DFT results

With DFT (PBE), we obtain for 2H-silver (relaxed from hcp) an electronic DOS in a window of about ±0.2 eV centered on the Fermi energy of 0.283 states/eV per atom, a ⟨v_F⟩ of 13.52 10⁵ m/s, a G_VRH of 28.17 GPa, a VRH Young's modulus of 76.60 GPa, an E − E_fcc of 4.25 meV atom⁻¹ and a polycrystalline Poisson's ratio ν (Hill average) of 0.360. Experiment gives Ag (Fm-3m) a shear modulus of 28 GPa (approximate) and a Poisson's ratio of 0.369 (300 K). Experiment gives Ag (fcc, Fm-3m) a Young's modulus of 83 GPa.

With PW91, we obtain for HfSi2CGe2 (P3m1) an electronic DOS in a window of about ±0.2 eV centered on the Fermi energy of 0.409 states/eV per atom.

With WC, we obtain for Cu3Al5 (Pm) (-3.6% biaxial strain parallel to (001)) an electronic DOS in a window of about ±0.2 eV centered on the Fermi energy of 0.274 states/eV per atom.

With DFT (PBEsol), we obtain for Heusler MnCo2Si an electronic DOS in a window of about ±0.2 eV centered on the Fermi energy of 0.308 states/eV per atom, a ⟨v_F⟩ of 5.059 10⁵ m/s, a spin polarisation of the electronic states near the Fermi level of 97.77 % and a largest local spin magnetic moment μ_spin of 2.852 μB. As measured, it has an ordered moment of 3.57 μB (Heusler, for Mn).

Calculations on MnCo (Pm-3m) (+3% biaxial strain parallel to (111)) with DFT (PBEsol) yield an electronic DOS in a window of about ±0.2 eV centered on the Fermi energy of 0.919 states/eV per atom, a ⟨v_F⟩ of 2.934 10⁵ m/s, a spin polarisation of the electronic states near the Fermi level of 81.85 %, a largest local spin magnetic moment μ_spin of 2.802 μB, a strain energy E_s of 26.62 meV atom⁻¹ and an average in-plane normal stress (+ tensile, − compressive) of 12.45 GPa.

With MS2, we obtain for PbGe (F-43m) an electronic DOS in a window of about ±0.2 eV centered on the Fermi energy of 0.150 states/eV per atom.

Calculations on Ta2Nb4C3 (C2/m) (C2/m order with 44% unlike pairs) with DFT (PBEsol) yield an electronic DOS in a window of about ±0.2 eV centered on the Fermi energy of 0.342 states/eV per atom and an energy relative to the C2/m ordering with 50% unlike pairs of -0.148 meV atom⁻¹.

With PBE+D3(BJ), we obtain for InBi (indium bismuthide) (P4/nmm) an electronic DOS in a window of about ±0.2 eV centered on the Fermi energy of 0.294 states/eV per atom.

With DFT-LDA, we obtain for HfZrTiN3 (P3m1) (-1% uniaxial strain along [0001]) an electronic DOS in a window of about ±0.2 eV centered on the Fermi energy of 0.333 states/eV per atom.

With revPBE, we obtain for W3Tc (Pm-3n) an electronic DOS in a window of about ±0.2 eV centered on the Fermi energy of 0.935 states/eV per atom.

With DFT (PBEsol), we obtain for TaC (tantalum carbide) (F-43m) an electronic DOS in a window of about ±0.2 eV centered on the Fermi energy of 0.359 states/eV per atom and a ⟨v_F⟩ of 6.961 10⁵ m/s.

With DFT (PBEsol), we obtain for TiTaO4 (P-4m2) (external pressure of 4 GPa) an electronic DOS in a window of about ±0.2 eV centered on the Fermi energy of 0.739 states/eV per atom, a spin polarisation of the electronic states near the Fermi level of 80.80 % and a largest local spin magnetic moment μ_spin of 0.661 μB.

Calculations on BiP (bismuth phosphide) (F-43m) with r2SCAN meta-GGA yield an electronic DOS in a window of about ±0.2 eV centered on the Fermi energy of 0.400 states/eV per atom and an energy per atom referenced to the R3m structure of 336.1 meV atom⁻¹.

With DFT (PBE), we obtain for Ta3IrSi4 (Pm) an electronic DOS in a window of about ±0.2 eV centered on the Fermi energy of 0.364 states/eV per atom.

Calculations on hcp rhenium with DFT (PBE) yield an electronic DOS in a window of about ±0.2 eV centered on the Fermi energy of 0.848 states/eV per atom and a ⟨v_F⟩ of 5.536 10⁵ m/s.

Calculations on Co2PtPd (Pmmm) (-0.75% biaxial strain in the (001) plane) with DFT (PBEsol) yield an electronic DOS in a window of about ±0.2 eV centered on the Fermi energy of 1.157 states/eV per atom, a ⟨v_F⟩ of 3.125 10⁵ m/s, a spin polarisation of the electronic states near the Fermi level of -67.56 %, a largest local spin magnetic moment μ_spin of 1.822 μB and an average in-plane normal stress (+ tensile, − compressive) of -3.529 GPa.

With PBEsol+U, we obtain for La2TiCoO6 (Fm-3m) an electronic DOS in a window of about ±0.2 eV centered on the Fermi energy of 0.462 states/eV per atom, a spin polarisation of the electronic states near the Fermi level of -100 % and a largest local spin magnetic moment μ_spin of 2.678 μB. Measurements on La2TiCoO6 (P21/c) find an ordered moment of 2.88 μB (for Co, 1.5 K, neutron powder diffraction).

With r2SCAN meta-GGA, we obtain for Na4SrCS (P-6m2) (remark: doubtful) an electronic DOS in a window of about ±0.2 eV centered on the Fermi energy of 0.139 states/eV per atom.

With r2SCAN meta-GGA, we obtain for Ta3PtSi4 (Pm) an electronic DOS in a window of about ±0.2 eV centered on the Fermi energy of 0.468 states/eV per atom.

With revPBE, we obtain for Ni3Cu3Sn2 (Pm) (external pressure of 6 GPa) an electronic DOS in a window of about ±0.2 eV centered on the Fermi energy of 0.523 states/eV per atom.

Calculations on Ni2GeSi (Pmn21) with MS2 yield an electronic DOS in a window of about ±0.2 eV centered on the Fermi energy of 0.276 states/eV per atom.

With DFT (PBE), we obtain for Sn2Ge3Si3 (P3m1) (remark: doubtful) an electronic DOS in a window of about ±0.2 eV centered on the Fermi energy of 0.043 states/eV per atom.

With DFT-LDA, we obtain for K4CuCrS4 (I222) an electronic DOS in a window of about ±0.2 eV centered on the Fermi energy of 0.477 states/eV per atom, a spin polarisation of the electronic states near the Fermi level of 100 % and a largest local spin magnetic moment μ_spin of 2.951 μB.

With DFT (PBE), we obtain for RbCuAlN2 (P-4m2) (-1% biaxial strain parallel to (001)) an electronic DOS in a window of about ±0.2 eV centered on the Fermi energy of 0.495 states/eV per atom, a spin polarisation of the electronic states near the Fermi level of 27.16 %, a largest local spin magnetic moment μ_spin of 0.290 μB and a strain energy E_s of 1.884 meV atom⁻¹.